DFT results

PET-OMAD-S (machine-learned potential) run on In2GaAlSb4 (space group Pm), biaxially strained by -0.8% in the (100) plane finished: volume = 31.3 Å³ per atom
r²SCAN run on BaPbZrNbO6 (space group P4mm), at 5 GPa finished: lattice constant a = 4.094 Å, lattice constant c = 8.199 Å, density = 7.547 g/cm³, mean distance to the nearest neighbour = 2.196 Å, mean distance from the Nb site to its 6 nearest neighbours = 2.035 Å
optB86b-vdW run on CuSn2ZnO4 (space group P4/nmm), on the lattice of CdSn2ZnO4 (remark: doubtful) finished: density of states within about 0.4 eV of the Fermi level = 0.230 states/eV per atom, spin polarisation near the Fermi level = -8.57 %, largest spin moment on one atom = 0.174 μB
GGA-PBE run on Ba2TiSnO6 (space group P4/mmm), +4.5% biaxial strain in the (001) plane finished: strain normal to the (001) plane = -2.606 %
r²SCAN run on Ge3Si (space group P3m1), (0001) plane strained biaxially by +1.5%, remaining dimensions unchanged (remark: without LO-TO splitting) finished: top optical phonon = 397 cm⁻¹
MACE-MPA-0 (machine-learned potential) run on CsHgAs3O6 (space group R3) finished: lowest optical phonon at the zone centre (negative if imaginary) = 50.14 cm⁻¹
GFN1-xTB (tight binding) run on CSi9 (space group I-4), +1.5% shear strain between [100] and [001] finished: theoretical band gap = 0.85 eV
GGA-PBE run on CuNiSn (space group I4/mmm), on the lattice of CuAuSn finished: mean distance to the nearest neighbour = 2.671 Å, mean distance from the Ni site to its 9 nearest neighbours = 2.801 Å
GGA-PBE run on Ti5Al2C3 MAX phase, [0001] axis strained uniaxially by -0.5% finished: lattice constant a = 3.077 Å, lattice constant c = 48.33 Å, density = 4.139 g/cm³, mean distance to the nearest neighbour = 2.259 Å, shortest distance from C to its first shell of neighbours = 2.075 Å, longest distance from C to its first shell of neighbours = 2.196 Å [measured: unstrained Ti5Al2C3 (R-3m): a = 3.064, c = 48.23 Å (powder, X-ray diffraction)]
AM05 run on CsLiSO (space group P3m1) finished: mean electron mass = 0.68 electron masses
SCAN run on RhMg (space group Pm-3m), cell parameters taken from RhAl (remark: doubtful) finished: mean Fermi velocity = 8.290 10⁵ m/s
GGA-PBEsol run on CdMg3SSe3 (space group R3m) finished: static permittivity = 7.8
HSE06@PBE run on Cd3HgZn2Se6 (space group Cm) finished: theoretical band gap = 1.17 eV
GGA-PBE run on CaSrZr2O6 (space group Amm2) finished: theoretical band gap = 3.57 eV
revTPSS run on TaRuIrCo (space group Pmmm), biaxially strained by -1.5% in the (100) plane finished: density of states within about 0.2 eV of the Fermi level = 0.756 states/eV per atom, mean Fermi velocity = 4.245 10⁵ m/s
GGA-PBE run on Ga4HfO8 (space group C2/m), cell parameters taken from Ga4GeO8 finished: theoretical smallest direct gap = 2.953 eV